1. ScInN2 in R-3m: DSH calculated band gap 3.21 eV
2. cubic ordered Mg0.75Zn0.25O in Pm-3m, under uniaxial strain of -3% in the [111] direction: WC calculated band gap 2.35 eV
3. trigonal SrLaZn2Sb2 (strontium lanthanum zinc antimonide) in P-3m1: hybrid DFT (HSE06) calculated band gap 0.00 eV
4. monoclinic Li4HfPtO6 (lithium hafnium platinum oxide) in C2: DD-RSH-CAM calculated band gap 5.66 eV
5. Mg2HgP2 in P3m1: hybrid DFT (HSE06) calculated band gap 0.83 eV
6. hexagonal Fe3Sn, under +5.4% shear between [11-20] and [0001]: hybrid DFT (HSE06) calculated band gap 0.00 eV
7. CuYTe2 in R3m, on the lattice of CuInTe2: evGW@r2SCAN calculated band gap 0.60 eV; vs measured: unstrained CuYTe2 (low-temperature trigonal, P-3m1): band gap = 0.6 eV (ceramic)
8. monoclinic Sb2STe2 in C2/m: TPSSh calculated band gap 0.46 eV
9. monoclinic Sb4S5 in P2_1, at p = 3 GPa: rVV10 calculated band gap 0.78 eV
10. BeNa2I3Br in Cm, on the lattice of BeAg2I3Br: DFT (r2SCAN) calculated band gap 4.71 eV
11. tetragonal Co-Ru-Pd-Al compound CoRuPd4Al6 in I4/mmm: HISS calculated band gap 0.00 eV
12. monoclinic HgBeZn2S2Se2 in P2, under +4.5% shear between [001] and [010]: GW (G₀W₀@HSE06) calculated band gap 2.42 eV
13. Zn3Cd2In2S8 in F222, -1.2% biaxial strain in the (001) plane: HSEsol calculated band gap 2.32 eV
14. orthorhombic ordered Mg0.25Zn0.75S0.5Se0.5 in Fmm2, lattice parameters set to MgCd3S2Se2 values: B3PW91 calculated band gap 2.49 eV
15. ZnPb5Se6 in C2/m, on the lattice of CdPb5Se6: SOGGA11-X calculated band gap 2.79 eV
16. K2Sn2PSb in P3m1, on the lattice of Rb2Sn2PSb: hybrid DFT (HSE06) calculated band gap 0.42 eV
17. orthorhombic ordered CaMg0.5Zn0.5Ga2Al in C222: TM calculated band gap 0.00 eV
18. orthorhombic ordered Pt2Si0.5Ge0.5 in Imma: vdW-DF3-opt2 calculated band gap 0.00 eV
19. trigonal Pt-Cu-Al compound PtCu2Al2 in P3m1: DFT (r2SCAN) calculated band gap 0.00 eV
20. rhombohedral CaSc2TiO6 (calcium scandium titanium oxide) in R3: evGW@r2SCAN calculated band gap 6.88 eV
21. trigonal ordered SnS0.75Se0.75Te0.5 in P3m1: v2-sregTM calculated band gap 0.00 eV
22. monoclinic SrMgPO4F in C2/c, lattice parameters set to CaMgPO4F values: hybrid DFT (HSE06) calculated band gap 7.86 eV
23. tetragonal Ca-Cu-Al compound CaCuAl in I4/mmm: SCAN calculated band gap 0.00 eV
24. orthorhombic GaAl2P3 (gallium aluminum phosphide) in C222: hybrid DFT (HSE06) calculated band gap 2.30 eV
25. monoclinic ordered AgGaSe0.5S0.5Te in C2, +0.5% (001) biaxial strain: DFT-PBEsol calculated band gap 0.45 eV
26. rhombohedral Ba-Ir-Ru compound BaIr2Ru in R3m, lattice parameters set to BaIr2Ni values: hybrid DFT (HSE06) calculated band gap 0.00 eV
27. triclinic ordered In0.25Ga0.75SeI in P1: evGW@r2SCAN calculated band gap 3.13 eV
28. AgZnGe in F-43m: hybrid DFT (HSE06) calculated band gap 0.00 eV
29. monoclinic ordered Cd0.4Hg0.6S0.2Te0.8 in Cm, under uniaxial strain of -0.8% in the [010] direction: hybrid DFT (HSE06) calculated band gap 0.35 eV
30. In2Al3GaAs4P2 in Cm, at 1 GPa: evGW@r2SCAN calculated band gap 1.63 eV
31. monoclinic TiNbC (titanium niobium carbide) in Cm: DFT-PBEsol calculated band gap 0.00 eV
32. Al4N3P in Cm: r2SCANh calculated band gap 1.00 eV